Calculated properties

* Au₂Cs₃ (Pnma, #62): r2SCAN magnetization M 0.00 Bohr magnetons per atom
* Ag₃AsSe₃ (R3c, #161): HSE06 calculated smallest direct band-gap energy E_g,dir 1.81 eV
* Ba19Ga9N9 (C2/m): r2SCAN+rVV10 formation enthalpy -0.62 eV/atom
* TaTiLuO₆ (P2₁/c, #14): r2SCAN elongation of the crystal's equilibrium form 1.06, ECS flatness 1.12, percentage of total facet area from the dominant form in the equilibrium morphology 20 %, weighted surface energy of the Wulff shape 1.299 J/m^2, ΔE_f (5 nm particle) -3.345 eV/atom, degree of sphericity of the equilibrium crystal habit 0.96
* antiperovskite PtFe₃N: r2SCAN formation enthalpy -0.22 eV/atom
* Ruddlesden–Popper Sr3Ti2O7 (I4/mmm), (001) surface: r2SCAN r2SCAN-calculated energy of nondissociative adsorption of H₂ -0.08 eV
* Pt₃Tb₂Ge₅ (Cmc2₁, #36): r2SCAN+rVV10 shear modulus μ 56 GPa, elastic modulus (E) 146 GPa
* ZnBeS2 (R3m): HSE06 calculated E_g 3.89 eV
* RuB (P-6m2), neutral Ru vacancy: r2SCAN with the RPA's correction RPA-corrected ruthenium vacancy formation energy 3.85 eV
* V₃NbO₈ (P2/m, #10): HSE06 (remark: the magnetic order is undecided) maximum magnetic moment on an individual atom 1.48 Bohr magnetons, spontaneous magnetization 0.37 T, E(lowest non-FM order) − E(FM) 0.0 meV per magnetic atom
* pyrochlore Hf₂La₂O₇: a fit to the RPA's screening (on r2SCAN's bands) inverse screening length 1.42 Å⁻¹
* LiAg7Al8O16 (P-6m2): HSE06 formation enthalpy -2.09 eV/atom
* CuTmSb₂ (P4/nmm, #129): r2SCAN (remark: 4f levels left out) calculated E_g 0.00 eV
* Rb16K7AgRh8Cl48 (P-3m1): HSEsol atomic volume 31.7 Å³ per atom
* Bi₂Te₃ (C2/m, #12): r2SCAN+rVV10 atomic volume 34.8 Å³ per atom; vs measured: Bi2Te3 (R-3m): volume = 33.87 Å³/atom (diffraction)
* Mg₄Te₃Se (P4̄m2, #115), neutral magnesium vacancy defect, Mg-rich: r2SCAN+rVV10 formation energy E_f 4.40 eV
* YCsI₄ (C2/c, #15): r2SCAN+rVV10 magnetization M 0.00 Bohr magnetons per atom
* Ga₂AuZr(111) slab (P4/mmm, #123): r2SCAN r2SCAN-calculated hydrogen adsorption energy ΔE_H -0.21 eV, r2SCAN-calculated nitrogen adsorption energy ΔE_N -1.08 eV, r2SCAN adsorption energy of H relative to that of N 0.87 eV
* AlPt₂(001) slab (Pmma, #51): r2SCAN E_surf 2.07 J/m^2
* Nd5Ge3N (P63/mcm), (11-22) surface: r2SCAN E_surf 1.02 J/m^2
* Zn₂Au₄Ce (I4/mmm, #139): r2SCAN atomic volume 18.7 Å³ per atom
* t-SnBaF₄: r2SCAN+rVV10 shear modulus μ 21 GPa, elastic modulus (E) 53 GPa
* CoTiSi (P6̄2m, #189): r2SCAN bulk modulus B 182 GPa
* ZnCdS₂ (P4̄m2, #115), nitrogen at the sulfur position: the study of a defect (r2SCAN, against HSE06's band edges) energy of formation of the defect with the Fermi energy at the gap centre, in the growth limit that favours it 2.54 eV